Calculated properties

Crystal & Symmetry & Case & Theory & Remark & Result & experimental value \\
\hline
ZrIr2Si & Cmcm & -1.5% biaxial strain in the (010) plane & vdW-DF2 & - & DOS within ~0.2 eV of E$_F$ 0.566 states/eV per atom & - \\
tetragonal CsCuF$_4$ & P4/mmm, tetragonal & - & r²SCAN & - & DOS within ~0.2 eV of E$_F$ 0.234 states/eV per atom & - \\
ZrNi3Ge2Si2 & Pm & - & mBEEF & - & DOS within ~0.2 eV of E$_F$ 0.369 states/eV per atom & - \\
FeTe3 & P21/m & - & MS1 & - & DOS within ~0.2 eV of E$_F$ 0.478 states/eV per atom & - \\
Nb3Zr2W3 & Immm & - & PBEsol & - & DOS within ~0.2 eV of E$_F$ 1.071 states/eV per atom; isotropic shear modulus μ (Hill approximation) 49.04 GPa; Hill-averaged Young's modulus 134.9 GPa; ν$_{VRH}$ 0.376; longitudinal wave velocity of the polycrystalline aggregate 4.544 km/s; transverse elastic wave velocity in the polycrystal 2.026 km/s & - \\
Co3CuInBi & P3m1 & - & vdW-DF-cx & - & DOS within ~0.2 eV of E$_F$ 0.952 states/eV per atom; spin polarization around the Fermi energy -0.90 %; maximum local spin moment 0.613 μB & - \\
MoRh3Al2 & P4/mmm & +0.75% uniaxial strain along [001] & r2SCAN-L & doubtful: the average over energy may be far from the value at the Fermi level itself, and can even change the other way & DOS within ~0.2 eV of E$_F$ 0.414 states/eV per atom & - \\
TbInS2 & R-3m & - & WC & - & DOS within ~0.2 eV of E$_F$ 2.036 states/eV per atom; Fermi velocity averaged over the Fermi surface 0.382 10⁵ m/s; spin polarization around the Fermi energy -98.57 %; maximum local spin moment 5.882 μB & - \\
LuFeNS & P4/mmm & - & LDA+U & not the ground state & DOS within ~0.2 eV of E$_F$ 0.583 states/eV per atom; Fermi velocity averaged over the Fermi surface 2.195 10⁵ m/s; spin polarization around the Fermi energy -97.22 %; maximum local spin moment 3.550 μB & - \\
NpSb & Fm-3m & - & MS-PBEl & - & DOS within ~0.2 eV of E$_F$ 1.927 states/eV per atom; Fermi velocity averaged over the Fermi surface 0.856 10⁵ m/s; spin polarization around the Fermi energy 93.28 %; maximum local spin moment 3.776 μB & ordered moment = 2.5 μB (polycrystal, for Np) \\
ErAuZn4 & F-43m & - & r²SCAN & - & DOS within ~0.2 eV of E$_F$ 1.221 states/eV per atom; spin polarization around the Fermi energy -65.95 %; maximum local spin moment 2.736 μB & - \\
YNi4SnAl2 & R-3m & - & LDA & - & DOS within ~0.2 eV of E$_F$ 0.633 states/eV per atom & - \\
tetragonal LuAsSb & P4/nmm, tetragonal & - & HSE06 & doubtful & DOS within ~0.2 eV of E$_F$ 0.564 states/eV per atom & - \\
monoclinic Al$_3$PtCu$_4$ & P2/m, monoclinic & - & r²SCAN & - & DOS within ~0.2 eV of E$_F$ 0.274 states/eV per atom & - \\
trigonal CrTiNbN$_3$ & P3m1, trigonal & +1.5% biaxial strain in the (10-10) plane & PBEsol & - & DOS within ~0.2 eV of E$_F$ 0.410 states/eV per atom; spin polarization around the Fermi energy -6.19 %; maximum local spin moment 2.012 μB; strain energy 6.637 meV atom⁻¹; direction-averaged in-plane stress σ$_{ip}$ (positive for tension) 7.621 GPa & - \\
cubic Mn$_7$Fe & Fm$\bar{3}$m, cubic & - & WC & - & DOS within ~0.2 eV of E$_F$ 1.413 states/eV per atom & - \\
orthorhombic TiSi & Cmmm, orthorhombic & - & SCAN+rVV10 & - & DOS within ~0.2 eV of E$_F$ 0.548 states/eV per atom; Fermi velocity averaged over the Fermi surface 4.465 10⁵ m/s & - \\
orthorhombic Cu$_3$NiSe$_2$S$_2$ & Cmm2, orthorhombic & - & PBEsol & - & DOS within ~0.2 eV of E$_F$ 0.711 states/eV per atom & - \\
VCu7 & Fm-3m & - & HSE06 & - & DOS within ~0.2 eV of E$_F$ 0.335 states/eV per atom; spin polarization around the Fermi energy -8.95 %; maximum local spin moment 2.506 μB & - \\
hexagonal InBi & P$\bar{6}$m2, hexagonal & -1% uniaxial strain along [0001] & r2SCAN+D3(BJ) & doubtful: the k-mesh, or the interpolation on it, may be too coarse & DOS within ~0.2 eV of E$_F$ 0.512 states/eV per atom; strain energy -1.021 meV atom⁻¹; stress along the uniaxial loading direction (positive for tension) -0.533 GPa & - \\
monoclinic ordered In$_{0.5}$Ga$_{0.5}$Bi & C2/m, monoclinic & +0.8% biaxial strain in the (001) plane & r²SCAN & - & DOS within ~0.2 eV of E$_F$ 0.337 states/eV per atom; strain energy 1.010 meV atom⁻¹; direction-averaged in-plane stress σ$_{ip}$ (positive for tension) 0.648 GPa & - \\
hexagonal GaNbCN & P$\bar{6}$m2, hexagonal & - & vdW-DF3-opt2 & - & DOS within ~0.2 eV of E$_F$ 0.565 states/eV per atom & - \\
trigonal Rh$_4$NiCu & P3m1, trigonal & -2.4% uniaxial strain along [0001], other dimensions held & SCAN+rVV10 & - & DOS within ~0.2 eV of E$_F$ 1.172 states/eV per atom; spin polarization around the Fermi energy -2.73 %; maximum local spin moment 0.963 μB & - \\
MoN & P63/mmc & -1% biaxial strain in the (11-20) plane & r2SCAN+SOC & - & DOS within ~0.2 eV of E$_F$ 0.353 states/eV per atom & - \\
FeB-type ZrGe & - & - & vdW-DF3-opt1 & - & DOS within ~0.2 eV of E$_F$ 0.260 states/eV per atom & - \\
tetragonal Cs$_2$Lu$_2$Bi$_2$S & I4/mmm, tetragonal & +2.4% uniaxial strain along [100], other dimensions held & PBEsol & - & DOS within ~0.2 eV of E$_F$ 0.294 states/eV per atom; strain energy 5.191 meV atom⁻¹; stress along the uniaxial loading direction (positive for tension) 1.933 GPa & - \\
trigonal Pt$_2$Pb$_3$ & P$\bar{3}$m1, trigonal & on the lattice of Pt2In3 & HSE06 & - & DOS within ~0.2 eV of E$_F$ 0.321 states/eV per atom & - \\
tetragonal Cu$_2$NiSn & P4/nmm, tetragonal & on the lattice of Ag2NiSn & PBEsol & - & DOS within ~0.2 eV of E$_F$ 0.550 states/eV per atom & - \\
rhombohedral Si & R$\bar{3}$m, rhombohedral & - & r2SCAN+SOC & - & DOS within ~0.2 eV of E$_F$ 0.385 states/eV per atom & - \\
hexagonal BaPdSe$_3$ & P6$_3$/mmc, hexagonal & - & PBEsol & - & DOS within ~0.2 eV of E$_F$ 0.491 states/eV per atom; elastic stiffness coefficient c$_{11}$ 55.92 GPa; elastic stiffness coefficient c$_{12}$ 37.34 GPa; elastic stiffness coefficient c$_{13}$ 30.46 GPa; elastic stiffness coefficient c$_{33}$ 53.38 GPa; elastic stiffness coefficient c$_{44}$ -13.79 GPa & - \\
hexagonal MnRuGe & P6$_3$/mmc, hexagonal & - & HSE06 & - & DOS within ~0.2 eV of E$_F$ 0.304 states/eV per atom; spin polarization around the Fermi energy 26.68 %; maximum local spin moment 3.930 μB & - \\
tetragonal CrMn$_2$Al$_5$ & I4/mmm, tetragonal & - & HSE06 & - & DOS within ~0.2 eV of E$_F$ 0.254 states/eV per atom; spin polarization around the Fermi energy -29.03 %; maximum local spin moment 3.741 μB & - \\